Compound	Space group	lab value	Method	Average volume per atom [Å^3/atom]
VCrF$_6$	R-3, rhombohedral	-	r2SCAN+U	12
FeRuIrGa	F-43m	-	r2SCAN meta-GGA	13
SrY2Al2O7	I4/mmm	-	r2SCANh	11
CoHgCs$_2$Cl$_6$	Fm-3m, cubic	-	r2SCAN+rVV10	27
YLiTe$_2$	P-3m1, trigonal	-	r2SCAN meta-GGA	29
V$_2$TiNaO$_6$	C2/m, monoclinic	-	r2SCAN+U	11
Au$_3$P$_3$H$_4$	C2/c, monoclinic	-	r2SCAN meta-GGA	18
rubidium tetrafluoroaluminate	P4/mmm, tetragonal	RbAlF4 (P4/mbm): volume = 13.74 Å³/atom (diffraction)	r2SCAN meta-GGA	14